Calculated properties

| Crystal | Functional | Calculated direct band gap [eV] | lab value |
|---|---|---|---|
| mixed-valence perovskite CsAuBr₃ | BLYP | 0.94 | band gap = 1.6 eV (optical measurement) |